Task: estimate the DFT (LDA) result for BaMg2S3 (space group No. 71).
Answer: calculated E_g 1.81 eV

Q: What does DFT-r2SCAN give for Ta2In (space group No. 139) (on the lattice of V2In)?
A: The ⟨d_NN⟩ is 2.693 angstrom and the average Ta-site bond length (4 nearest neighbors) is 2.641 angstrom.

Q: What does DFT (LDA) give for VPd2Pt (space group No. 123) (-0.8% biaxial strain in the (100) plane)?
A: The density of states within about 0.2 eV of the Fermi energy is 1.129 states/eV per atom, the average v_F is 2.217 10⁵ m/s, the near-E_F spin polarization is 84.98 % and the maximum local spin moment is 1.190 μ_B.

Q: What does PBE0 give for HfS2 (space group No. 166) (+1% uniaxial strain along [0001]) (remark: doubtful: the step to a band edge, which was taken from another method's bands, may not hold here)?
A: The calculated E_g is 2.73 eV.
When unstrained HfS2 (P-3m1) is measured, the band gap is 2.02 eV (300 K, transmittance and thermoreflectance).

Q: What does MACE-MPA-0 (machine-learned potential) give for Zr2MoAu (space group No. 225) (remark: without LO-TO splitting)?
A: The top zone-centre optical mode is 167 cm-1.

Task: estimate the GFN1-xTB (tight binding) result for In4BAs5 (space group No. 160).
Answer: V/N 24.9 Å3/atom

Task: estimate the DFT-HSE06 result for ZnVO3 (space group No. 63).
Answer: lowest optical phonon frequency at Γ (imaginary shown as negative) 90.36 cm-1

Q: What does DD-PBE0 give for CdI2-type HfSe2 (-0.8% uniaxial strain along [1-100])?
A: The calculated minimum vertical band gap is 1.964 eV.
Experiment gives unstrained HfSe2 (1T, P-3m1) a smallest direct gap of 2.02 eV (reflectivity).

Task: estimate the r²SCAN+rVV10 result for CdSnO3 (space group No. 161).
Answer: reciprocal of the direction-averaged inverse hole effective mass 2.175 m_0 and energy relative to the R-3 phase 8.08 meV atom⁻¹

Task: estimate the r²SCAN+D4 result for Cd2Zn2SeTe3 (space group Cm) (on the lattice of Mg2Zn2SeTe3).
Answer: calculated E_g 1.13 eV

Task: estimate the DFT-r2SCAN result for Y3Mg2In (space group P4/mmm).
Answer: density of states within about 0.2 eV of the Fermi energy 0.908 states/eV per atom, orientationally averaged unscreened plasma frequency 3.402 eV, intraband plasma frequency ω_p (E ∥ ab) 3.617 eV, free-carrier plasma energy in the c direction 2.926 eV, product of resistivity and electron mean free path, averaged over directions 16.56 10⁻¹⁶ Ω m² and basal-plane ρλ 14.45 10⁻¹⁶ Ω m²

Q: What does DD-r²SCANH give for K4SeTe (space group P4/mmm)?
A: The calculated minimum vertical band gap is 3.901 eV.

Q: What does HSE06+BSE give for NaLiSeO4 (space group No. 82)?
A: The lowest direct exciton binding energy is 3.007 eV, the photon energy of the first optically allowed exciton resonance is 4.856 eV and the BSE refractive index at 589 nm is 1.621.

Q: What does DFT-r2SCAN give for CaMgO2 (space group No. 129)?
A: The formation enthalpy is -2.85 eV/atom.

Q: What does DFT-HSE06 give for SrZrPd2 (space group No. 123)?
A: The lowest optical phonon frequency at Γ (imaginary shown as negative) is 59.42 cm-1.

Task: estimate the DFT-r2SCAN result for AuCuIn4 (space group No. 123) (+1% biaxial strain in the (110) plane).
Answer: length of lattice vector a 4.532 angstrom, lattice parameter c 6.573 angstrom, ρ_calc 8.858 g/cc, ⟨d_NN⟩ 2.767 angstrom, minimum distance from Au to its nearest neighbors 2.848 angstrom and maximum distance from Au to its first-shell neighbors 2.848 angstrom

Q: What does DFT-r2SCAN give for BaCaAuAs (space group No. 216) (remark: doubtful: two programs disagree under PBEsol)?
A: The average lattice thermal conductivity of the isotopically pure crystal at 300 K is 0.629 W/(m K).

Q: What does PET-OMAD-S (machine-learned potential) give for TiW3 (space group No. 225)?
A: The K_0 is 241 GPa.

Task: estimate the DFT-PBEsol result for HfZrPt2Ga4 (space group Amm2).
Answer: V/N 16.4 Å3/atom

Q: What does DFT-PBEsol give for Sc2VZnN (space group No. 123)?
A: The free-carrier plasma energy in the c direction is 3.570 eV, the product of resistivity and electron mean free path, averaged over directions is 19.14 10⁻¹⁶ Ω m², the basal-plane ρλ is 24.47 10⁻¹⁶ Ω m², the bulk resistivity × MFP, c direction is 13.33 10⁻¹⁶ Ω m², the Poisson's ratio ν_H in the Hill approximation is 0.220 and the v_L (polycrystal) is 7.182 km s⁻¹.

Task: estimate the DFT-HSE06 result for TaIrCoAl (space group No. 160).
Answer: calculated E_g 1.13 eV

Task: estimate the DFT-PBEsol result for Zr4Ta4ZnAu3 (space group No. 107).
Answer: calculated E_g 0.00 eV

Task: estimate the DFT-PBEsol result for SnGe5SiC (space group No. 6).
Answer: formation enthalpy 0.26 eV/atom

Q: What does DFT-PBEsol give for In2CoNiSb2 (space group No. 160) (-0.5% biaxial strain in the (10-10) plane)?
A: The V/N is 19.2 Å3/atom.

Q: What does PET-OMAD-S (machine-learned potential) give for NbTiSiGe3 (space group No. 5)?
A: The K_0 is 136 GPa.

Q: What does DFT-r2SCAN give for In4NSb3 (space group No. 38) (remark: without LO-TO splitting)?
A: The top zone-centre optical mode is 439 cm-1.

Q: What does DFT-r2SCAN give for Sc3InN4 (space group No. 47) (+2.4% biaxial strain in the (010) plane)?
A: The calculated E_g is 1.04 eV.

Task: estimate the AM05 result for In4P2BiSb (space group P-4m2).
Answer: lowest optical phonon frequency at Γ (imaginary shown as negative) 27.06 cm-1

Q: What does SevenNet-0 (machine-learned potential) give for LaSb2O4I (space group No. 123)?
A: The V/N is 18.8 Å3/atom.

Task: estimate the DFT-PBEsol result for Pt2Zn2Si (space group P-3m1) (on the lattice of Pt2Zn2Ge).
Answer: bulk resistivity × MFP, c direction 15.04 10⁻¹⁶ Ω m²

Task: estimate the DSH+SOC result for Ba2Lu2O5 (space group No. 123) (at 12 GPa).
Answer: calculated minimum vertical band gap 4.804 eV

Q: What does DFT-r2SCAN give for CoCd2O3 (space group No. 9) (remark: not the ground state)?
A: The magnetic moment is 0.51 μB/atom.